Fe₃Co₅ [Pmm2], under uniaxial strain of -1.5% in the [001] direction / DFT (PBE) / volume per atom 11.3 Å³ per atom
LaZn₂ [Imma], ε_biax = -0.8% in the (001) plane / DFT (PBEsol) / volume per atom 21.1 Å³ per atom; vs measured: unstrained LaZn2 (Imma): volume = 23.00 Å³/atom (diffraction)
Zn₆SSe₅ [C2/m] / PW91 / volume per atom 19.1 Å³ per atom
ZrTa2C3 [P-3m1] / r2SCAN meta-GGA / volume per atom 11.7 Å³ per atom